DFT results

1. W3Mo5N8 in Cm, neutral W-on-Mo antisite (site 3 of 3), 32-atom cell, from the pure elements: r²SCAN formation energy 0.51 eV
2. ordered In0.6Ga0.2Al0.2P in R3m: PBE (remark: doubtful: it includes the strain energy of another functional's geometry) ΔEf -0.32 eV per atom
3. Ta2ZrN3 in P-62m, (10-10) surface, 13.7 Å film: PBE electronic density of states near the Fermi level (within about 0.2 eV) 0.366 states/eV per atom
4. ordered In0.2Ga0.8P0.6As0.4 in Cm, (010) surface plane, 7.9 Å thick film: HSE06@PBE calculated lowest direct bandgap 2.035 eV
5. ordered Ge0.25Si0.75 in Pmc2_1, (010) surface plane, H-passivated thin film, t = 13.4 Å: PBEsol surface energy referenced to the bulk and molecular H2 0.234 J/m²
6. Rb2S, (111) film, about 9 Å thick, with Na for the outermost Rb: PBE mean nearest-neighbor separation 3.304 Å, thickness between the outermost atoms 5.872 Å, substituent–host nearest-neighbor distance in the film 3.272 Å
7. L10 NiZn, (110) surface plane, 5.7 Å thick film: RPBE electronic density of states near the Fermi level (within about 0.2 eV) 0.422 states/eV per atom
8. BiSbTe3 in P2/m: PET-MAD-S 1.6+D3(BJ) (machine-learned potential) atomic volume 34.0 A^3/atom
9. BiSbSTe2 in Cm: GW (G0W0 from PBE) calculated Eg 0.21 eV
10. SiC in Ama2: PBEsol atomic volume 11.1 A^3/atom [experiment: SiC (51-layer polytype, R3m): volume 10.34 Å³/atom (diffraction)]
11. glaserite-type K1.5Na0.5CrO4, Br on the O site (2-fold site), 12.5% Br doping: PBE calculated largest gap near EF 2.488 eV, calculated electronic gap between occupied and empty levels 0.018 eV
12. Al2Si2O7 in C2/c, (001) surface, 8.8 Å film: r²SCAN specific surface energy 1.64 J/m²